Experimentally, CrB2 (P6/mmm) has a shear modulus of 175 GPa (single crystal, 300 K, rectangular parallelepiped resonance) and a Young's modulus of 540 GPa. When CrB2 (space group P63/mmc) is calculated with GGA-PBE, the G is 223.1 GPa and the Young modulus is 523 GPa. We ran DD-r2SCANH with spin-orbit coupling on Ca2AsCl (space group R-3m) and found that its theoretical energy gap is 2.5 eV. We ran r2SCAN meta-GGA on Ta3WC4 (space group P3m1) and found that its V/N is 11 Å^3/atom. When Ca2OsVO6 (space group P21/c) is calculated with r2SCAN+U, the net magnetization is 0.1 μB/atom. We ran GGA-PBE on ThCoSbAs (space group P4/nmm) and found that its net magnetization is 0.0 μB/atom. We ran GGA-PBE on LiLuSi2O6 (space group C2/c) and found that its V/N is 12 Å^3/atom. When Cs3NiBr5 (space group I4/mcm) is calculated with GGA-PBE, the net magnetization is 0.2 μB/atom. We ran r2SCAN+U on Ba2FeO3 (space group Pnma) and found that its V/N is 17 Å^3/atom. When ZrO2 (monoclinic, P21/c) is measured, the smallest direct gap is 5.3 eV (electron energy loss spectroscopy). We ran GGA-PBE on ZrO2 (space group Imma) and found that its theoretical minimum direct energy gap is 4.51 eV. We ran r2SCAN+U on NaMoO2 (space group R-3m) and found that its density ρ is 5.35 g/cc and its E_hull (compound itself excluded from the hull) is -82 meV per atom. We ran r2SCAN meta-GGA on Mo3MnCo2B4 (space group Pmm2) and found that its V/N is 10 Å^3/atom. When CuB3As2S2 (space group P-4m2) is calculated with HSE06 hybrid DFT, the theoretical energy gap is 1.2 eV.